Calculated properties

Q: What does r2SCAN give for As2 Ca1 Zr1 [R-3m, rhombohedral]?
A: The atomic volume is 23.1 Å³ per atom.

Task: estimate the r2SCAN result for Ag3 Er3 Ga8 [Immm, orthorhombic] (remark: 4f moments left out).
Answer: magnetization M 0.00 μ_B/atom

Task: estimate the r2SCAN+U+rVV10 result for Cu(IO3)2 (copper(II) iodate) [P2_1, monoclinic].
Answer: maximum local magnetic moment 0.74 Bohr magnetons, magnetisation μ0M 0.00 T and energy by which FM order is favored over the best competing order -1 meV per magnetic atom

Task: estimate the r2SCAN+rVV10 result for I1 Sb2 Te1 [R-3m, rhombohedral].
Answer: incompressibility 25 GPa

Task: estimate the HSE06 fit to orders result for As2 Co1 O6 [P-31m, trigonal] (transition: Néel).
Answer: Néel temperature in the mean-field approximation from a fit to HSE06 energies of magnetic configurations 24 K, θCW (HSE06, fit to magnetic configurations) -26 K, magnon bandwidth from HSE06 energy mapping 4 meV and magnon speed from a fit to HSE06 energies of magnetic configurations 2.9 km s⁻¹

Q: What does r2SCAN give for Rb3Mg2H7 [I4/mmm]?
A: The incompressibility is 25 GPa.

Task: estimate the r2SCAN+rVV10 result for BiO2 [C2/c].
Answer: G-modulus 52 GPa and Young modulus 132 GPa

Task: estimate the r2SCAN result for HfTiO4 [P2/c].
Answer: heat of formation -3.54 eV/atom
Experiment gives HfTiO4 (orthorhombic alpha-PbO2 type, disordered, Pbcn) a formation enthalpy of -2034 kJ/mol (powder, 298 K, oxide-melt solution calorimetry with tabulated oxide enthalpies).